Calculated properties

With BLYP, we obtain for AgVO₈I₂ (space group Pccn) (remark: it relaxed far from the starting structure) a calculated smallest valence-to-conduction band separation at the same k-point of 1.33 eV. In experiments on TiO2 (P42/mnm), the shear modulus is 113.1 GPa (rutile), the Young's modulus is 290 GPa (rutile), the Poisson's ratio is 0.278 (rutile, single crystal, 298 K, Hill average from single-crystal constants, ultrasonic pulse), the C11 is 273 GPa (rutile, single crystal, 293 K), the C12 is 176.6 GPa (rutile) and the C13 is 146 GPa. Calculations on rutile (titanium dioxide) with HSEsol yield a rigidity modulus μ of the isotropic aggregate of 129 GPa, a tensile modulus (isotropic) of 331 GPa, an effective isotropic Poisson ratio of 0.285, a C11 of 316 GPa, a C12 of 215 GPa and a C13 of 182 GPa.